[DD-RSH-CAM] Mg2TaN3 [No. 15], +1.5% strain along [010], no Poisson relaxation: calculated smallest direct gap = 3.899 eV
[revM06] C2H5NO2 [No. 1], at p = 4 GPa: calculated smallest direct gap = 9.057 eV
[GW (G0W0 from r2SCAN)] Sn3Ge3Se5Te [No. 99], +1.6% (001) biaxial strain: calculated smallest direct gap = 0.600 eV
[v2-sregTM] SrS [Pm-3m], at 3 GPa: calculated smallest direct gap = 2.000 eV; vs experiment: SrS (NaCl type, Fm-3m) at ambient pressure: smallest direct gap 4.83 eV (single crystal, 2 K, direct gap at X point)
[r2SCAN meta-GGA] 2H-ScCuO2, applied [1-100]–[11-20] shear of +1.2%: calculated smallest direct gap = 2.621 eV; vs experiment: unstrained ScCuO2 (3-layer polytype, R-3m): optical gap 3.88 eV (powder, UV-vis absorption spectra)
[DD-RSH-CAM] Rb2LiNF6 [No. 225]: calculated smallest direct gap = 6.710 eV
[HSE06@PBE] BiInF6 [No. 148]: calculated smallest direct gap = 6.021 eV
[HSE06 hybrid DFT] 2H-Si: calculated smallest direct gap = 1.736 eV; vs experiment: Si (phase not stated): smallest direct gap 3.4 eV (4.2 K, at Γ point)
[rev-vdW-DF2] Ca2PbBr6 [P-31m]: calculated smallest direct gap = 3.580 eV
[r2SCAN0] ZnSiSbP [No. 24], at the lattice parameters of ZnSiSbAs: calculated smallest direct gap = 1.880 eV
[SCAN] rhombohedral Al4C3: calculated smallest direct gap = 2.336 eV
[mBJ] Cu2TiSe2Te [Imm2], -3% biaxial strain in the (001) plane: calculated smallest direct gap = 0.645 eV
[PBE0] NaAuH2S2 [No. 6], at the lattice parameters of NaAgH2S2: calculated smallest direct gap = 2.678 eV
[HSE06 hybrid DFT] Zn3Mg3Se5Te [No. 12]: calculated smallest direct gap = 0.544 eV
[DD-r2SCANH] Pb2TiSiO6 [No. 123]: calculated smallest direct gap = 2.144 eV
[HSE06 hybrid DFT] double perovskite Cs2CuBiCl6 [No. 225]: calculated smallest direct gap = 3.182 eV